First-principles data

DFT (PBEsol) predicts that a sheet of SnPb2Ge3Se6 (remark: doubtful) has an electron affinity of 3.9 eV. DFT (PBE) predicts that the magnesium zinc oxide Mg4ZnO5 (space group No. 71) has a mean electron mass of 0.32 m_e. DFT (PBEsol) predicts that the (111) surface of W (space group Im-3m) (14.6 Å film) has a work function of 4.3 eV. Experimentally, the (111) surface of W (Im-3m) has a work function of 4.47 eV ((111) face). DFT (PBEsol) predicts that a (0 1 0) slab of SiGeO4 (space group No. 65) (slab thickness = 9.3 Å) has an electron affinity of 5.8 eV. DFT (PBE) gives the (110) surface of B2 RuAl (space group Pm-3m) (10.5 Å film) a density of states within about 0.2 eV of the Fermi level of 0.992 states/eV per atom. PET-OMat-S (machine-learned potential) gives a neutral vacant Ca site in 6R-CaGe2 (calcium-rich, 24 atoms/cell) a defect formation energy of 2.4 eV. HSE06@PBE gives AlBN2 (space group Pmc21) a calculated band gap of 5.5 eV. EAM (force field) gives the (010) surface of W3Mo2 (space group Fmmm) (4.5 Å film) a surface energy of 2.4 J/m2.